{"formula": "La3Th3PaO13", "sg": "R-3, No. 148", "xc": "HSE06", "computed smallest direct gap [eV]": 5.13}
{"formula": "CaNiO2", "sg": "R-3m, No. 166", "case": "(10-14) slab", "xc": "r2SCAN+U", "E_surf [J/m²]": 0.81}
{"formula": "Ag2CuO(SeO3)", "sg": "Pc, No. 7", "xc": "r2SCAN+rVV10", "volume per atom [Å3/atom]": 13.5}
{"formula": "Nb3SiC", "sg": "Cmcm, No. 63", "case": "(1 5 0) slab", "xc": "r2SCAN", "workfunction [eV]": 4.03}
{"formula": "Ni10Si3O16", "sg": "R-3m", "xc": "r2SCAN+U", "computed bandgap [eV]": 3.24}
{"formula": "lithium nitrate", "sg": "P4332, No. 212", "xc": "evGW0 from r2SCAN", "minimum direct band gap (evGW0) [eV]": 9.93}
{"formula": "Al3B2", "sg": "Cmmm, No. 65", "xc": "r2SCAN", "volumetric mass density [g/cm^3]": 3.05, "decomposition energy ΔEd (compound minus competing phases) [meV atom⁻¹]": 190, "cohesion energy [eV per atom]": 4.48, "electronic DOS g(EF) [per eV per atom]": 0.26}
{"formula": "Cu4VO4", "sg": "P-1, No. 2", "xc": "r2SCAN+U", "maximum local magnetic moment [μB]": 1.47, "magnetization [T]": 0.00, "energetic preference for ferromagnetism over the lowest-lying alternative ordering [meV per magnetic atom]": -76}
{"formula": "SnNb2O5", "sg": "Pc, No. 7", "xc": "r2SCAN+rVV10", "volume per atom [Å3/atom]": 13.9}
{"formula": "Bi2PN", "sg": "P-1, No. 2", "xc": "r2SCAN+rVV10", "volumetric mass density [g/cm^3]": 7.81, "decomposition energy ΔEd (compound minus competing phases) [meV atom⁻¹]": 51, "cohesion energy [eV per atom]": 3.49, "electronic DOS g(EF) [per eV per atom]": 0.03}
{"formula": "YFeGeSi", "sg": "Cmcm, No. 63", "xc": "r2SCAN", "volume per atom [Å3/atom]": 17.5}
{"formula": "Ni7Mn23O40", "sg": "P-1, No. 2", "xc": "r2SCAN+U", "ΔEf [eV per atom]": -1.87}
{"formula": "MgNb2O6", "sg": "Pbcn", "case": "no spin", "measured": "MgNb2O6 (Pbcn): volume = 11.31 Å³/atom (diffraction)", "xc": "r2SCAN", "volume per atom [Å3/atom]": 11.2}
{"formula": "MgZnGe2As3P", "sg": "P1, No. 1", "xc": "r2SCAN+rVV10", "bulk modulus B0 [GPa]": 69}
{"formula": "Al3O4(OH)", "sg": "Cc", "xc": "r2SCAN", "bulk modulus B0 [GPa]": 152}
{"formula": "Pr2B4O8ICl", "sg": "P1, No. 1", "xc": "r2SCAN+rVV10", "volume per atom [Å3/atom]": 14.3}
{"formula": "LaCo4Al", "sg": "Cmmm, No. 65", "case": "(2 0 1) slab", "xc": "r2SCAN", "E_surf [J/m²]": 1.63}
{"formula": "K4Ti2ZnAs4", "sg": "P-42m, No. 111", "xc": "r2SCAN", "bulk modulus B0 [GPa]": 29}
{"formula": "CrGa4Ge", "sg": "C2/m, No. 12", "xc": "r2SCAN", "volumetric mass density [g/cm^3]": 6.00, "decomposition energy ΔEd (compound minus competing phases) [meV atom⁻¹]": 53, "cohesion energy [eV per atom]": 3.15, "electronic DOS g(EF) [per eV per atom]": 0.13}
{"formula": "Mn2Fe2OsF15", "sg": "R-3c, No. 167", "xc": "r2SCAN+U with spin-orbit coupling", "magnetic canting angle θ [degrees]": 0.00, "canting-induced net magnetic moment per magnetic atom [μB]": 0.000}
{"formula": "MnFe2", "sg": "I4/mmm, No. 139", "case": "(1 0 5) slab", "xc": "r2SCAN", "E_surf [J/m²]": 2.34}
{"formula": "HoFe4Al8", "sg": "I4/mmm, No. 139", "xc": "r2SCAN", "bulk modulus B0 [GPa]": 120}
{"formula": "Cu2ZrO3", "sg": "P-1, No. 2", "xc": "r2SCAN", "ΔEf [eV per atom]": -2.04}
{"formula": "TaPtCu", "sg": "Pnma, No. 62", "case": "(0 1 1) slab", "xc": "r2SCAN", "E_surf [J/m²]": 2.33}